DFT results

We ran GGA-PBE on BiSb₃Se₂Te₄ (space group Pm) and found that its Sb–neighbour distance averaged over the 6 closest atoms is 3.069 angstrom.
When a neutral Si vacancy (site 3 of 3) in SnSi5Ge6 (space group Pmm2) (24-atom cell) is calculated with GGA-PBEsol (remark: doubtful), the net spin magnetisation per cell is 0.213 Bohr magnetons and the highest spin moment of any atom is 0.013 Bohr magnetons.
When a neutral Rb vacancy in RbNiCl3 (space group P63/mmc) (30-atom cell, from the pure elements) is calculated with GGA-PBE, the formation enthalpy is 4.0 eV.
We ran GGA-PBEsol on a neutral vacant Sr site in cubic SrTiO₃ (40-atom cell, μi = μi(pure element)) and found that its formation enthalpy is 8.7 eV.
When ordered W₀.₅Mo₀.₅(100) surface (space group Cmmm) (6.3-Å-thick slab) is calculated with PET-MAD-S 1.6 (machine-learned potential), the γ_surf is 3.8 J/m^2.
We ran GGA-PBE on ScAlO₃ (space group R3c) and found that its volume is 10 Å3/atom. As measured, ScAlO3 (Pnma) has a volume of 9.30 Å³/atom (293 K, diffraction).
When TiMo(100) surface (space group Cmmm) (6.4-Å-thick slab) is calculated with GGA-PBE, the D(E) averaged from about 0.2 eV below to about 0.2 eV above EF is 1.521 states/eV per atom.
When MgGeO3 (space group R32) is calculated with MACE-MPA-0 (machine-learned potential), the volume is 10 Å3/atom. In the lab, MgGeO3 (C2/c) shows a volume of 10.88 Å³/atom (293 K, diffraction).
We ran GGA-PBE on Mo₃GeSi₅ (space group Cm) and found that its calculated E_gap is 0.0 eV.
When an As dopant on a S site in a sheet of TiSSe (25% As-doped) is calculated with SCAN, the electron work function is 6.0 eV.
We ran MACE-MPA-0 (machine-learned potential) on GaNbO₄(110) surface (space group C2/m) (3.6-Å-thick slab) and found that its γ_surf is 0.6 J/m^2.
When ordered BaSc₂Hf₀.₅Zr₀.₅O₆ (space group Pm) is calculated with GGA-PBEsol, the ρ is 6.068 g/cm^3, the mean NN distance is 2.127 angstrom, the cell parameter a is 5.404 angstrom, the unit cell dimension b is 8.202 angstrom, the cell length c is 5.657 angstrom and the angle β between the conventional lattice vectors a and c is 90.09 °.
When Te substituting for As in zinc-blende InAs (space group F-43m) (1 in 16) is calculated with GGA-PBE, the cell parameter a is 6.224 angstrom, the avg. dopant–NN distance (4 neighbors) is 2.927 angstrom and the volume change per atom is 2.471 %.
We ran GGA-PBEsol on ordered Al₀.₇₅In₀.₂₅ (space group Pm3̄m) (remark: doubtful: it includes the strain energy of another functional's geometry) and found that its mixing enthalpy (reference states: Al and In, both in space group Fm3̄m) is 135.1 meV atom⁻¹.
We ran RPBE on full-Heusler FeCo₂In(110) surface (8.3-Å-thick slab) and found that its electron work function is 4.3 eV.
We ran PBE+D3 on Mg₄CdCuO₆ (space group P2/m) and found that its highest spin moment of any atom is 0.637 Bohr magnetons.